First-principles data

When Y$_{8}$CSe$_{3}$S$_{4}$ in R$\bar{3}$m is calculated with HSEsol, the N(E) within ~0.4 eV of E$_{F}$ is 0.286 states/eV per atom.
We ran BEEF-vdW on USbTe in P4/nmm and found that its N(E) within ~0.4 eV of E$_{F}$ is 1.425 states/eV per atom, its spin polarization near E$_{F}$ is 84.37 % and its maximum local spin moment is 2.602 μB. When it is measured, the ordered moment is 1.93 μB (tetragonal P4/nmm, single crystal, for U, magnetization).
When neutral Al on the Au site in Au$_{2}$AgAl in P4/mmm (32-atom cell) is calculated with DFT-HSE06, the N(E) within ~0.4 eV of E$_{F}$ is 0.246 states/eV per atom.
We ran DFT-PBEsol on a neutral U vacancy in UOSe in P4/nmm (24-atom cell) (remark: doubtful) and found that its N(E) within ~0.4 eV of E$_{F}$ is 1.473 states/eV per atom and its spin polarization near E$_{F}$ is 87.91 %.